Computed values

cubic O$_{3}$SrZr (Pm$\bar{3}$m, no. 221) by LDA => calculated density 5.453 g/cm3, ⟨d$_{NN}$⟩ 2.221 Å, a-axis length 4.103 Å, average nearest-neighbor distance at the 6-coordinate Zr site 2.051 Å; vs lab value: density = 5.48 g/cm³ (cubic perovskite, pycnometry), a = 4.154 Å (cubic perovskite)
C$_{2}$SiTi (P3m1, no. 156) by r2SCAN => calculated density 3.546 g/cm3, ⟨d$_{NN}$⟩ 1.938 Å, a-axis length 3.184 Å, lattice parameter c 21.34 Å, average nearest-neighbor distance at the 4-coordinate Ti site 2.015 Å
BrCsF$_{2}$Ga (Imm2, no. 44) by PBE => calculated density 3.499 g/cm3, ⟨d$_{NN}$⟩ 2.322 Å, a-axis length 9.081 Å, cell parameter along the b axis 9.153 Å, lattice parameter c 7.321 Å, average nearest-neighbor distance at the 4-coordinate Ga site 2.318 Å
Mg2GeZnS4 (P4mm) by PBEsol => calculated density 3.748 g/cm3, ⟨d$_{NN}$⟩ 2.551 Å, a-axis length 3.663 Å, lattice parameter c 10.40 Å, average nearest-neighbor distance at the 6-coordinate Ge site 2.605 Å
AgCo (P3m1, no. 156) by PBEsol => calculated density 10.14 g/cm3, ⟨d$_{NN}$⟩ 2.522 Å, a-axis length 2.679 Å, lattice parameter c 8.793 Å, average nearest-neighbor distance at the 12-coordinate Co site 2.614 Å
NbP (P$\bar{6}$m2, no. 187) by PBEsol => calculated density 6.609 g/cm3, ⟨d$_{NN}$⟩ 2.523 Å, a-axis length 3.290 Å, lattice parameter c 3.320 Å, shortest interatomic distance involving Nb 2.523 Å; vs lab value: NbP (tetragonal, I41md): density = 6.5 g/cm³ (298 K)
AsGa$_{3}$In$_{2}$N$_{6}$ (P3m1, no. 156) by PBEsol => calculated density 6.244 g/cm3, ⟨d$_{NN}$⟩ 1.991 Å, a-axis length 3.406 Å, lattice parameter c 15.82 Å, average nearest-neighbor distance at the 4-coordinate As site 1.979 Å
PtAg (P4/mmm) by PBE => calculated density 15.20 g/cm3, ⟨d$_{NN}$⟩ 2.794 Å, a-axis length 2.794 Å, lattice parameter c 4.238 Å, average nearest-neighbor distance at the 12-coordinate Ag site 2.863 Å
O$_{4}$Sn$_{3}$Zn (P$\bar{1}$, no. 2) by PBE+D3(BJ) => calculated density 5.815 g/cm3, ⟨d$_{NN}$⟩ 2.094 Å, a-axis length 5.934 Å, cell parameter along the b axis 5.988 Å, lattice parameter c 8.036 Å
O3-NaS$_{2}$V (R$\bar{3}$m, no. 166) by PBEsol (remark: not the ground state) => calculated density 3.278 g/cm3, ⟨d$_{NN}$⟩ 2.521 Å, a-axis length 3.527 Å, lattice parameter c 19.48 Å, average nearest-neighbor distance at the 3-coordinate S site 2.427 Å; vs lab value: a = 3.57, c = 19.65 Å (α-NaFeO2 type, hexagonal axes)
MoWS4 (Cm) by PBE+D3(BJ) => calculated density 6.537 g/cm3, ⟨d$_{NN}$⟩ 2.402 Å, a-axis length 12.16 Å, cell parameter along the b axis 3.155 Å, lattice parameter c 5.466 Å, ∠(a, c) of the conventional cell 98.61 degrees
AlGaSb$_{2}$ (P$\bar{4}$m2, no. 115) by LDA => calculated density 4.986 g/cm3, ⟨d$_{NN}$⟩ 2.636 Å, a-axis length 4.314 Å, lattice parameter c 6.088 Å, average nearest-neighbor distance at the 4-coordinate Sb site 2.640 Å
AlAs$_{4}$B$_{3}$ (Pmm2, no. 25) by r²SCAN+D3(BJ) => calculated density 3.692 g/cm3, ⟨d$_{NN}$⟩ 2.003 Å, a-axis length 3.505 Å, cell parameter along the b axis 7.396 Å, lattice parameter c 6.230 Å, average As-site bond length (first coordination sphere) 2.006 Å
GeSi$_{3}$TaZr$_{3}$ (Pm, no. 6) by PBEsol => calculated density 7.501 g/cm3, ⟨d$_{NN}$⟩ 2.575 Å, a-axis length 5.222 Å, cell parameter along the b axis 3.779 Å, lattice parameter c 6.861 Å, ∠(a, c) of the conventional cell 90.77 degrees
Pb2ScTaO6 (Amm2) by PBE => calculated density 8.586 g/cm3, ⟨d$_{NN}$⟩ 2.057 Å, a-axis length 8.183 Å, cell parameter along the b axis 5.849 Å, lattice parameter c 5.950 Å, average nearest-neighbor distance at the 6-coordinate Sc site 2.119 Å
SiSn (Iba2, no. 45) by r2SCAN => calculated density 4.944 g/cm3, ⟨d$_{NN}$⟩ 2.485 Å, a-axis length 7.325 Å, cell parameter along the b axis 7.332 Å, lattice parameter c 7.343 Å, average nearest-neighbor distance at the 4-coordinate Sn site 2.688 Å
Ba$_{2}$O$_{6}$RuSn (P4/mmm, no. 123) by PBE => calculated density 7.052 g/cm3, ⟨d$_{NN}$⟩ 2.208 Å, a-axis length 4.086 Å, lattice parameter c 8.328 Å, average nearest-neighbor distance at the 6-coordinate Ru site 2.043 Å
rutile O$_{2}$Ta (P4$_{2}$/mnm, no. 136) by PBE => calculated density 9.846 g/cm3, ⟨d$_{NN}$⟩ 2.023 Å, a-axis length 4.994 Å, lattice parameter c 2.879 Å, average nearest-neighbor distance at the 6-coordinate Ta site 2.065 Å; vs lab value: density = 10 g/cm³ (tetragonal, 298 K), a = 4.709, c = 3.065 Å (tetragonal)
Pb$_{2}$SSe (R$\bar{3}$m, no. 166) by PBEsol => calculated density 8.071 g/cm3, ⟨d$_{NN}$⟩ 2.982 Å, a-axis length 4.244 Å, lattice parameter c 20.79 Å, average nearest-neighbor distance at the 6-coordinate Pb site 3.002 Å
B2 MnNi, (001) biaxial strain, ε = +2% by PBE => calculated density 7.496 g/cm3, ⟨d$_{NN}$⟩ 2.539 Å, shortest Mn–neighbor distance in the first coordination shell 2.539 Å, maximum first-shell Mn–neighbour separation r$_{max}$ 2.539 Å, lattice strain perpendicular to the (001) planes -2.877 %
Ge2S3Se (P3m1) by PBE+D3(BJ) => calculated density 4.413 g/cm3, ⟨d$_{NN}$⟩ 2.447 Å, a-axis length 3.458 Å, lattice parameter c 11.64 Å, average nearest-neighbor distance at the 6-coordinate Ge site 2.455 Å
BrRb (Pm$\bar{3}$m, no. 221), (001) biaxial strain, ε = -2% by LDA => calculated density 4.528 g/cm3, ⟨d$_{NN}$⟩ 3.403 Å, shortest Rb–neighbor distance in the first coordination shell 3.403 Å, maximum first-shell Rb–neighbour separation r$_{max}$ 3.403 Å, lattice strain perpendicular to the (001) planes 1.147 %; vs lab value: unstrained BrRb (Fm-3m): density = 3.3 g/cm³ (initial density of shock-compression sample)
ClHLi$_{2}$ (P4/mbm, no. 127) by PBE => calculated density 1.495 g/cm3, ⟨d$_{NN}$⟩ 2.201 Å, a-axis length 6.073 Å, lattice parameter c 3.032 Å, average nearest-neighbor distance at the 2-coordinate Li site 2.018 Å
C (Fd-3m), -1% biaxial strain in the (001) plane by PBEsol => calculated density 3.608 g/cm3, ⟨d$_{NN}$⟩ 1.531 Å, shortest C–neighbor distance in the first coordination shell 1.531 Å, maximum first-shell C–neighbour separation r$_{max}$ 1.531 Å, lattice strain perpendicular to the (001) planes 0.267 %; vs lab value: unstrained C (diamond, Fd-3m): density = 3.51 g/cm³ (type IIa)
YInAlAs3 (I4mm) by PBEsol => calculated density 5.785 g/cm3, ⟨d$_{NN}$⟩ 2.691 Å, a-axis length 3.951 Å, lattice parameter c 16.75 Å, average As-site bond length (first coordination sphere) 2.762 Å
WMo2ReTe8 (Pmm2) by rev-vdW-DF2 => calculated density 8.634 g/cm3, ⟨d$_{NN}$⟩ 2.716 Å, a-axis length 3.488 Å, cell parameter along the b axis 14.20 Å, lattice parameter c 6.144 Å, average nearest-neighbor distance at the 3-coordinate Te site 2.737 Å
AsLi$_{2}$S$_{4}$Sc (C2/m, no. 12) by r2SCAN => calculated density 3.046 g/cm3, ⟨d$_{NN}$⟩ 2.575 Å, a-axis length 12.31 Å, cell parameter along the b axis 3.675 Å, lattice parameter c 6.413 Å, ∠(a, c) of the conventional cell 100.1 degrees
Mn$_{2}$Nb Laves phase by PBE => calculated density 8.526 g/cm3, ⟨d$_{NN}$⟩ 2.511 Å, a-axis length 4.807 Å, lattice parameter c 7.893 Å, average nearest-neighbor distance at the 6-coordinate Mn site 2.419 Å; vs lab value: a = 4.891, c = 7.969 Å (MgZn2 type (C14))
C14 ScFe2 (P63/mmc) by PBE => calculated density 6.192 g/cm3, ⟨d$_{NN}$⟩ 2.589 Å, a-axis length 4.907 Å, lattice parameter c 8.057 Å, average nearest-neighbor distance at the 16-coordinate Sc site 2.913 Å; vs lab value: a = 4.974, c = 8.135 Å (300 K, powder XRD)
O$_{6}$Sr$_{2}$TiZr (P4mm, no. 99) by PBEsol => calculated density 5.231 g/cm3, ⟨d$_{NN}$⟩ 2.100 Å, a-axis length 4.000 Å, lattice parameter c 8.140 Å, shortest interatomic distance involving Ti 1.818 Å
AlAsN$_{2}$ (P3m1, no. 156) by PBEsol => calculated density 3.946 g/cm3, ⟨d$_{NN}$⟩ 1.915 Å, a-axis length 3.092 Å, lattice parameter c 6.600 Å, average nearest-neighbor distance at the 4-coordinate As site 2.290 Å
HfN$_{4}$Si$_{2}$ (I$\bar{4}$2d, no. 122) by PBE => calculated density 6.471 g/cm3, ⟨d$_{NN}$⟩ 1.801 Å, a-axis length 7.143 Å, lattice parameter c 5.848 Å, average nearest-neighbor distance at the 4-coordinate Hf site 2.127 Å